DFT results

compound & symmetry & method & remark & largest atomic moment [μB] & magnetisation [T] & lead of parallel spins over the best other order [meV per magnetic atom] & experiment \\
\hline
BaCo2(AsO4)2 & R-3 & r²SCAN+U & the magnetic order is undecided & 2.62 & 0.41 & 0.0 & ordered moment 2.5 μB (single crystal, for Co, 1.8 K, VSM) \\
La$_3$Ga$_2$AlCr$_2$O$_{12}$ & #122 & DFT-r2SCAN & - & 2.45 & 0.00 & -1 & - \\